| compound | space group | system | method | remark | calculated direct band gap [eV] | lab value |
|---|---|---|---|---|---|---|
| Sc<sub>4</sub>In<sub>3</sub>YN<sub>8</sub> | No. 6 | - | PBEsol | - | 0.953 | - |
| SnCdO<sub>2</sub> | No. 99 | - | LDA | doubtful: it relaxed to a cell whose proportions differ from the given one's by over 8% | 1.032 | - |
| Pb<sub>3</sub>Zn<sub>2</sub>SeTe<sub>4</sub> | No. 12 | +1.6% [100] uniaxial strain | HSE03 | - | 0.734 | - |
| ordered Hf<sub>0.5</sub>Zr<sub>0.25</sub>Ti<sub>0.25</sub>O<sub>2</sub> | No. 115 | - | HSE06 | - | 3.736 | - |
| cadmium telluride (CdTe) | No. 181 | - | GW (G₀W₀@PBE) | doubtful: the step to a band edge, which was taken from another method's bands, may not hold here | 0.760 | CdTe (F-43m): band gap = 1.5 eV (bulk) |
| potassium chloride (KCl) | - | external pressure of 4 GPa | HSE06 | - | 7.034 | KCl (Fm-3m) at ambient pressure: band gap = 8.5 eV |
| hafnium oxide (HfO<sub>2</sub>) | No. 29 | under biaxial strain of -1.2% in the (001) plane | PBE | - | 4.645 | unstrained HfO2 (monoclinic, P21/c): smallest direct gap = 5.61 eV (powder, 300 K, diffuse reflectance) |
| ordered PbZr<sub>0.5</sub>Ti<sub>0.5</sub>O<sub>3</sub> | No. 99 | - | HSE06 | - | 3.272 | - |
| ordered In<sub>0.375</sub>Ga<sub>0.625</sub>Se | - | freestanding sheet, ε<sub>biax</sub> = +1% in plane | HSE06@PBE | - | 2.544 | - |
| K<sub>5</sub>AgS<sub>3</sub> | No. 189 | - | PW91 | - | 1.254 | - |
| PbSi<sub>3</sub>O<sub>8</sub> | No. 5 | - | PBE | - | 1.989 | - |
| corundum-type indium oxide | - | - | PBEsol | - | 1.190 | In2O3 (Ia-3): band gap = 2.95 eV (ceramic, diffuse reflectance) |
| ordered Ge<sub>0.25</sub>Sn<sub>0.75</sub>O<sub>2</sub> | No. 71 | - | WC | - | 0.284 | - |
| Ge<sub>2</sub>PBr | - | freestanding sheet, ε<sub>biax</sub> = +1.2% in plane | HSE06 | - | 1.802 | - |
| BiSbSe<sub>3</sub> | No. 62 | - | r2SCAN0 | - | 2.032 | - |
| CaMg<sub>2</sub>Sb<sub>2</sub> | No. 164 | - | PBE | - | 1.378 | - |
| ordered Hg<sub>0.8</sub>Mg<sub>0.2</sub>Se<sub>0.2</sub>Te<sub>0.8</sub> | No. 160 | - | PBEsol0 | - | 0.580 | - |
| Cs<sub>4</sub>Au<sub>6</sub>S<sub>5</sub> | No. 157 | +4.5% biaxial strain in (0001), no Poisson relaxation | PBEsol+D3(BJ) | doubtful: it relaxed to a cell whose proportions differ from the given one's by over 8% | 2.252 | - |
| WMo2S6 | - | sheet, +2.4% biaxial strain in its plane | TPSS | - | 1.082 | - |
| ordered Mg<sub>0.5</sub>Zn<sub>0.5</sub>Cl<sub>2</sub> | No. 115 | +1% [110] uniaxial strain | LAK | - | 5.020 | - |
| Cd<sub>2</sub>HgS<sub>3</sub> | No. 119 | under biaxial strain of -2% in the (001) plane | PBEsol | - | 0.402 | - |
| InPS4 | I-4 | -0.75% biaxial strain in the (100) plane | r²SCAN | - | 2.883 | unstrained InPS4 (I-4): band gap = 3.44 eV |
| ordered In<sub>0.5</sub>Ga<sub>0.5</sub>As<sub>0.5</sub>Sb<sub>0.5</sub> | No. 25 | external pressure of 6 GPa | mBJ | - | 0.498 | - |
| HfPtS<sub>4</sub> | No. 10 | - | rev-vdW-DF2 | - | 0.897 | - |
| magnesium germanium nitride (MgGeN<sub>2</sub>) | No. 160 | - | PBEsol | doubtful: the gap is so narrow that the bands may be crossed or inverted | 0.080 | MgGeN2 (Pna21): band gap = 4.28 eV (film, optical transmittance) |
| ordered Ge<sub>0.8</sub>Si<sub>0.2</sub> | No. 74 | -2.25% biaxial strain in (010), no Poisson relaxation | PBEsol | doubtful: the gap is so narrow that the bands may be crossed or inverted | 0.061 | Ge0.8Si0.2 (hexagonal (lonsdaleite, 2H) random alloy, P63/mmc): band gap = 0.57 eV (nanostructure, 4 K, photoluminescence) |
| Mg<sub>5</sub>Hg<sub>2</sub>SeTe<sub>6</sub> | No. 44 | - | PBE | - | 1.117 | - |
| InBN<sub>2</sub> | No. 25 | - | r²SCAN | - | 0.497 | - |
| W3MoO12 | P4/mmm | at 6 GPa | LDA | - | 0.241 | - |
| MgZn5O6 | Cm | +2.4% uniaxial strain along [100] | PBE | - | 1.054 | - |
| trigonal Te | P3121 | -1% uniaxial strain along [11-20] | PBE+D3 | doubtful: the gap is so narrow that the bands may be crossed or inverted | 0.116 | unstrained Te (P3121): band gap = 0.33 eV (0 K) |
| CaCu<sub>2</sub>O<sub>2</sub> | No. 141 | external pressure of 5 GPa | PBE | - | 1.367 | - |